compound  space group  case  method  remark  result  experimental value
CoNiGeSi  P2_1  +2% [010] uniaxial strain  GGA-PBE  -  mean density of states in a window of roughly ±0.2 eV centred on EF 0.461 states/eV per atom  -
SrEuAl8  Cmmm  (001) biaxial strain, ε∥ = -4.5%, ε⊥ = 0  GGA-PBE  doubtful  mean density of states in a window of roughly ±0.2 eV centred on EF 0.323 states/eV per atom; spin polarization ratio near the Fermi energy 24.32 %  -
Al  Fm-3m  -  GGA-PBEsol  -  volume per atom 16 A^3/atom  volume 16.60 Å³/atom (diffraction)
BC2As  Pmm2  +2% biaxial strain in the (100) plane  PET-MAD-S 1.6 (machine-learned potential)  -  lowest optical-branch frequency at the BZ center (negative for an imaginary mode) 355.2 1/cm  -
CrTiHfN3  P3m1  -1.2% [0001] uniaxial strain  GGA-PBEsol  -  total magnetic moment per atom 0.0 μ_B/atom  -
Mg4GeSiO8  P3m1  +1.5% biaxial strain in the (10-10) plane  GGA-PBEsol  -  lattice parameter c 4.944 Å; crystallographic density Dx 3.536 g cm⁻³; mean nearest-neighbour (NN) spacing 1.815 Å; shortest Mg–neighbor distance in the first coordination shell 2.033 Å; longest Mg bond length in the first coordination shell 2.295 Å; perpendicular strain ε⊥ along the (10-10) normal -1.122 %  -
RbGdW2O8  C2/c  -  PBE+U  -  formation energy per atom -2.7 eV/atom  -
fluorite-type cobalt disilicide  Fm-3m  (110) biaxial strain, ε = -0.75%  GGA-PBEsol  without LO-TO splitting  maximum zone-center phonon frequency (no LO-TO splitting) 355 1/cm  -
BaCaTi2O6  P4/mmm  (110) biaxial strain, ε∥ = +4.5%, ε⊥ = 0  rigid-ion Morse (force field)  -  strain energy per atom 54.74 meV/atom; avg. in-plane stress (+ = tension) 14.40 GPa  -
TbFe4As2  P4_2/mnm  -  GGA-PBE  -  volume per atom 14 A^3/atom  -
B2 CuSc  Pm-3m  -  GGA-PBE  -  volume per atom 17 A^3/atom  volume 17.26 Å³/atom (diffraction)
MnCoPt6  P4/mmm  +6.75% [001]/[100] shear strain  PET-OMat-S (machine-learned potential)  -  strain energy per atom 21.73 meV/atom; shear stress τ 7.101 GPa  -